Simulation summary

Sn2Ge3Se2Te3 (space group R-3m, no. 166)
functional: PET-OMat-S (machine-learned potential)
bulk modulus: 46 GPa

La3LuSc2O9 (space group P3m1, no. 156), biaxially strained by -3% in the (0001) plane, cell otherwise fixed
functional: MS0
electron band mass: 1.75 mₑ

Cu5Al2 (space group I4/mmm), at 2.5 GPa
functional: r²SCAN
reflectance at 589 nm: 70.97 %
n at 589 nm: 1.127
extinction coefficient κ (λ = 589 nm): 3.317
n at 193 nm: 1.249
extinction coefficient κ (λ = 193 nm): 1.920

double perovskite Ba2CaReO6 (space group I4/m, no. 87)
functional: GGA-PBEsol
volumetric mass density: 6.902 g/cm3

Ru3Co2 (space group I4/mmm), +1.2% uniaxial strain along [001]
functional: HSE
remark: doubtful
magnetic moment: 1.18 μB/atom

NiWSe4 (space group P2/c, no. 13), under uniaxial strain of -0.75% in the [100] direction
functional: HISS
calculated band gap: 0.00 eV

Li2CdSiSe4 (space group I-42m, no. 121)
functional: TASK
electron band mass: 0.25 mₑ

Cs2HfClBr5 (space group I4mm, no. 107)
functional: r²SCAN
remark: doubtful
m_h* (harmonic average over directions): 1.346 mₑ

Ti4ZrSiN2 (space group P-6m2)
functional: r²SCAN+SOC
N(E) within ~0.2 eV of E_F: 0.634 states/eV per atom

Ti5Ga2C3 (space group R-3m)
functional: r²SCAN
N(E) within ~0.2 eV of E_F: 0.298 states/eV per atom

CsKMg2BiSb (space group Aem2, no. 39)
functional: PET-MAD-S 1.6 (machine-learned potential)
remark: without LO-TO splitting
highest phonon wavenumber at q = 0 (without LO–TO splitting): 277 cm^-1

PtNb2Se6 (space group C2/m, no. 12), +0.8% equibiaxial strain in (010)
functional: r²SCAN+D3(BJ)
longest Se bond length in the first coordination shell: 2.753 angstrom
ε_⊥ (normal to the (010) plane): -0.225 %

LaBi2O4Cl (space group P4/mmm), -0.5% biaxial strain in the (001) plane
functional: HISS
calculated minimum direct energy gap: 3.288 eV
m_h* (harmonic average over directions): 0.879 mₑ
50th-percentile optical transition energy: 8.083 eV
experimental value: unstrained LaBi2O4Cl (P21/c): band gap = 2.79 eV (powder, optical absorption edge)

CaSn2O5 (space group C2/c, no. 15)
functional: mBJ
electron band mass: 0.41 mₑ

BaCaAl4O8 (space group Pm, no. 6), -2.25% equibiaxial strain in (100)
functional: r²SCAN
50th-percentile optical transition energy: 12.60 eV
average of the two in-plane principal stresses (tension taken as positive): -7.205 GPa

ZrTi4Se10 (space group P-3m1, no. 164)
functional: PBEsol+DMFT
largest persistent d-electron local moment in the paramagnet: 0.062 μB
largest instantaneous d-shell magnetic moment: 1.462 μB
quasiparticle mass enhancement: 1.083